compound  space group  system  theory  remark  result  lab value
BaMg3(110) surface  Fm-3m  5.5 Å film  r²SCAN  -  avg. NN distance rNN 3.183 Å; film thickness t from the outermost nuclear positions 4.393 Å; closest atom–atom distance 3.044 Å  -
BaSe3  Cmcm  -  PET-OMAD-S (machine-learned potential)  -  cell volume per atom 32 Å³ per atom  BaSe3 (P-421m): volume = 28.15 Å³/atom (diffraction)
YSiO(11-20) surface  R-3m  9.4 Å film  HSE  -  theoretical bandgap 0.0 eV  -
Ba2GeNAs  P2_1/m  neutral barium vacancy (3-fold site), 40-atom cell, from the pure elements  PET-OMAD-S (machine-learned potential)  -  ΔEf 3.4 eV  -
ZnO(001) surface  Pbca  8.4 Å film  HSE  -  theoretical smallest valence-to-conduction band gap at the same k-point 2.800 eV  bulk ZnO (wurtzite, P63mc): band gap = 3.2 eV
Mg2Hf3ZrIn2  Fmmm  -  MS0  -  near-Fermi-level density of states (DOS, window half-width ≈ 0.4 eV) 0.788 states/eV per atom  -
NbMo3  Fm-3m  -  r2SCAN-L  doubtful: it includes the strain energy of another functional's geometry  E_form -0.1 eV/atom  -
ordered Sn0.2Ge0.8S0.2Se0.8(11-20) surface  R3m  3.9 Å film  r²SCAN  -  theoretical smallest valence-to-conduction band gap at the same k-point 1.245 eV  -
In2Te(110) surface  C2/m  12.4 Å film  HSE  -  work function φ 4.2 eV  -
ErRu2Si2  I4/mmm  -  r2SCAN+SOC  -  total magnetic moment per atom 0.6 μB per atom  -
MgTi3O6  R-3  -  r2SCAN+rVV10  doubtful: the gap is so narrow that the bands may be inverted  CBM effective mass 1.44 mₑ  -
RbMo3Se3  P63/m  (0001) surface, 4.5 Å film  r²SCAN  -  E_vac − E_VBM 4.4 eV  -
Bi4P4TeS3  Pm  -  GGA-PBEsol  -  near-Fermi-level density of states (DOS, window half-width ≈ 0.4 eV) 0.145 states/eV per atom; energy of mixing ΔE_mix (reference states: BiPTe and BiPS, both in space group Pnma) 19.41 meV/atom  -
La2NiTiO6  P21/c  (010) surface, 8.3 Å film  GGA-PBEsol  -  total magnetic moment per atom 0.2 μB per atom  -
delafossite AgAlO2  R-3m  cobalt on the aluminum site, 1 in 16  HSE  -  cell parameter a 2.886 Å; c-axis length 18.33 Å; average distance from the dopant site to its 6 nearest neighbors 1.923 Å; per-atom volume change ΔV/V0 -0.113 %  -
two-layer pseudowollastonite (CaSiO3)  -  bismuth on the silicon site (site 1 of 2), 1 in 6  optB88-vdW  -  cell spin magnetic moment 1 μ_B; maximum site-projected spin moment 0.374 μ_B  -